crystal  symmetry  system  functional  remark  result  experimental value
alpha-cadmium indium selenide  -  -  DFT (r2SCAN)  -  mass density 5.323 g/cm³; ⟨dNN⟩ 2.618 Å; cell length a 5.835 Å; unit cell dimension c 6.029 Å; mean bond length between the In site and its 4 nearest neighbours 2.612 Å  density 5.54 g/cm³ (tetragonal pseudocubic), a = 5.823 Å (298 K, a = c)
tetragonal ZrNb3C2N2  P4/mmm  -  r²SCAN+SOC  -  density of electronic states g(E) within roughly 0.2 eV on either side of the Fermi level 0.376 states/eV per atom  -
CuAl2  P21/m  -  HISS  -  atomic volume 14.5 A^3/atom  CuAl2 (I4/mcm): volume 14.96 Å³/atom (diffraction)
tetragonal Rb2PdF5  P4/mmm  -  DFT (PBEsol)  -  density of electronic states g(E) within roughly 0.2 eV on either side of the Fermi level 0.066 states/eV per atom; VRH shear modulus G 11.21 GPa; Young's modulus (Voigt–Reuss–Hill average) 28.92 GPa; c11 34.80 GPa; c12 6.51 GPa; c13 9.93 GPa  -
orthorhombic MgN6 (magnesium azide)  Fddd  -  DFT (PBEsol)  -  directionally averaged long-wavelength refractive index 1.501  -
cubic FrKTiCl6  F-43m  -  PET-MAD-S 1.6 (machine-learned potential)  -  formation energy per atom -2.14 eV atom⁻¹  -
triclinic AlGaP2Te6Se2  P1  -  hybrid DFT (HSE06)  -  mass density 4.610 g/cm³; ⟨dNN⟩ 2.380 Å; cell length a 6.587 Å; cell length b 6.740 Å; unit cell dimension c 8.854 Å; avg. distance from Al to its 4 NNs 2.582 Å  -
SrAl4S7  C2/c  -1% uniaxial strain along [010]  hybrid DFT (HSE06)  -  theoretical Eg 3.88 eV  -
In6P4SbAs  Cm  -  DFT (PBEsol)  -  VRH shear modulus G 28.13 GPa; Young's modulus (Voigt–Reuss–Hill average) 72.82 GPa; highest Γ-point phonon frequency of the simulation cell 318.4 cm-1; E_mix (ref. In3P2As and In3P2Sb, both Cm) 2.295 meV/atom; Hill-averaged Poisson ratio 0.294; Vickers hardness (empirical model) 4.248 GPa  -
orthorhombic CsRbAu2O4  Amm2  at 2 GPa  hybrid DFT (HSE06)  -  theoretical smallest direct gap 3.805 eV  -
tetragonal TlP (thallium phosphide)  I4/m  at 1 GPa  r²SCAN-L  -  density of electronic states g(E) within roughly 0.2 eV on either side of the Fermi level 0.328 states/eV per atom  -
orthorhombic RbK3Br4F4  Amm2  -  DFT (r2SCAN)  -  avg. distance from Rb to its 5 NNs 2.775 Å  -
tetragonal Hf2ZrCN2  I4mm  -  PET-OMat-S (machine-learned potential)  -  VRH shear modulus G 154.8 GPa; Young's modulus (Voigt–Reuss–Hill average) 382.6 GPa; c11 441.6 GPa; c12 174.1 GPa; c13 112.8 GPa; c33 488.6 GPa  -
tetragonal Ti4Ni4In2BiSb  I-4  -  SOGGA11  -  atomic volume 18.7 A^3/atom  -
trigonal InCdVBr6  P312  -  optB86b-vdW  -  density of electronic states g(E) within roughly 0.2 eV on either side of the Fermi level 0.643 states/eV per atom; spin polarization near the Fermi level 85.38 %; highest spin magnetic moment among all atomic sites 2.102 μB  -
Li4CuBr5  R3m  -  TASK  -  CBM effective mass 0.45 m_e  -
rhombohedral CsNaSn2Cl6  R3  -  B3PW91  -  theoretical smallest direct gap 4.405 eV  -
MgFePt2  P4/mmm  +1% biaxial strain in the (001) plane  hybrid DFT (HSE06)  -  density of electronic states g(E) within roughly 0.2 eV on either side of the Fermi level 0.233 states/eV per atom; spin polarization near the Fermi level -26.38 %; highest spin magnetic moment among all atomic sites 3.708 μB; E_strained − E_unstrained 1.737 meV/atom; mean in-plane stress σ∥ (positive = tensile) 1.754 GPa  -
orthorhombic MgCdZn3Se5  Imm2  -  PBEsol+U  -  CBM effective mass 0.11 m_e  -
rhombohedral Sc2CuAl3  R-3m  -  BEEF-vdW  -  density of electronic states g(E) within roughly 0.2 eV on either side of the Fermi level 0.789 states/eV per atom  -
tetragonal NaCaAsO4  I-4  -  PBEsol+U  -  theoretical Eg 3.57 eV  -
TaP  Pnma  -  DFT (r2SCAN)  -  density of electronic states g(E) within roughly 0.2 eV on either side of the Fermi level 0.373 states/eV per atom  -
cubic Nb6NiPt  Pm-3  -  DFT (PBEsol)  without LO-TO splitting  maximum zone-center phonon frequency (no LO-TO splitting) 270 cm-1  -
tetragonal In3AuSb4  I-42m  -  DFT (r2SCAN)  -  density of electronic states g(E) within roughly 0.2 eV on either side of the Fermi level 0.502 states/eV per atom  -